First-principles data

Within GGA-PBE, NaNbO3 [R3c] (ε_[0001] = +1.5%, uniaxial) is found to have a volume of 12 Å³/atom. In experiments on unstrained NaNbO3 (R3c), the volume is 11.93 Å³/atom (84 K, diffraction).
Within PET-OMat-S (machine-learned potential), Y2GaN3 [P-3m1] (at p = 10 GPa) is found to have an elastic constant C44 of 79.31 GPa.
Within GGA-PBE, Sb [Pm-3m] (at 0.5 GPa) is found to have a volume of 30 Å³/atom. Experimentally, Sb (Pm-3m) at ambient pressure has a volume of 31.55 Å³/atom (diffraction).
HfO2 [Pbcn] was studied in RPBE (remark: doubtful: it includes the strain energy of another functional's geometry), where its formation energy equals -3.2 eV/atom. As measured, HfO2 (P21/c) has a formation enthalpy of -1145 kJ/mol (298 K, Barin thermochemical tables).